DFT results

## GaNa4I5 [C2/m]
HSE06 results
calculated band gap: 3.8 eV

## InTaO4 [Cmmm], +1.5% biaxial strain in the (001) plane
HSE06 results
calculated band gap: 4.0 eV

## CuLaMgP2 [P3m1], -1.6% biaxial strain in the (11-20) plane
r2SCANh+SOC results
calculated band gap: 1.2 eV

## F (elemental fluorine) [Fmmm], at 3 GPa
HSE06+D3 results
remark: doubtful: two programs disagree under rVV10
calculated band gap: 5.5 eV

## c-trizirconium tetranitride, -2% biaxial strain in the (001) plane
HSE06 results
calculated band gap: 1.5 eV
experiment: unstrained Zr3N4 (cubic (c-Zr3N4), I-43d): band gap 1.6 eV

## CuYSi [P-62m]
HSE06 results
calculated band gap: 0.0 eV

## SnLa2CaC [P4/mmm]
HSE12s results
calculated band gap: 0.0 eV

## GaInSb2 [P2/m]
PBEsol+D3 results
calculated band gap: 0.0 eV
experiment: Ga0.5In0.5Sb (alloy, F-43m): band gap 0.34 eV

## AgNi3 [Pm-3m], on the lattice of Ni3In
rVV10 results
calculated band gap: 0.0 eV

## SmKSe2 [R-3m]
HSE06 results
calculated band gap: 0.0 eV

## Pt2ZrS5Se [P3m1]
HSE06+D3(BJ) results
remark: doubtful: the gap is so narrow that the bands may be crossed or inverted
calculated band gap: 0.1 eV

## VKOBr3Cl [P1], -0.75% biaxial strain in the (001) plane
DSH results
calculated band gap: 3.5 eV

## cristobalite-like boron orthophosphate
vdW-DF3-opt1 results
calculated band gap: 7.3 eV

## Al4AuCaGe2 [R-3m]
r2SCAN-L results
calculated band gap: 0.0 eV

## GaAl3N4 [P3m1], -1.2% uniaxial strain along [0001]
DD-r2SCANH results
calculated band gap: 5.6 eV
experiment: Al0.75Ga0.25N (alloy, wurtzite, P63mc): band gap 5.25 eV (film, 300 K, deep-UV photoluminescence)

## chalcopyrite silver aluminium diselenide, +1% uniaxial strain along [100]
PBEsol results
calculated band gap: 1.1 eV
experiment: unstrained AgAlSe2 (chalcopyrite, I-42d): band gap 2.55 eV